DFT results

We ran GFN1-xTB (tight binding) on GeCSn14 (F-43m) and found that its volume is 30 Å³ per atom.

When TiSiC2 (P3m1) is calculated with PBEsol, the volume is 11 Å³ per atom.

When In2AlGaO6 (Cm) is calculated with PBEsol, the volume is 12 Å³ per atom.

When Sr2WCrO6 (P4/mmm) is calculated with PET-OMat-S (machine-learned potential), the volume is 13 Å³ per atom.

We ran PET-OMat-S (machine-learned potential) on Li4Na2HgPb (P4/mmm) and found that its volume is 21 Å³ per atom.

We ran PET-OMAD-S (machine-learned potential) on TiNbAl6 (Cmmm) and found that its volume is 16 Å³ per atom.

We ran GFN1-xTB (tight binding) on Al4P3As (Amm2) and found that its volume is 21 Å³ per atom.

We ran PBE on MgInGaO4 (Imma) and found that its volume is 12 Å³ per atom.

We ran PET-MAD-S 1.6 (machine-learned potential) on CaZrAl2Pb2 (I4mm) and found that its volume is 24 Å³ per atom.

We ran PET-OMat-S (machine-learned potential) on Si2CGe (R3m) and found that its volume is 16 Å³ per atom.

We ran PBEsol on HfW2TiO8 (P2/m) and found that its volume is 11 Å³ per atom.

We ran r2SCAN on rock-salt SnTe (Fm-3m) and found that its volume is 32 Å³ per atom. In experiments on it, the volume is 31.45 Å³/atom (diffraction).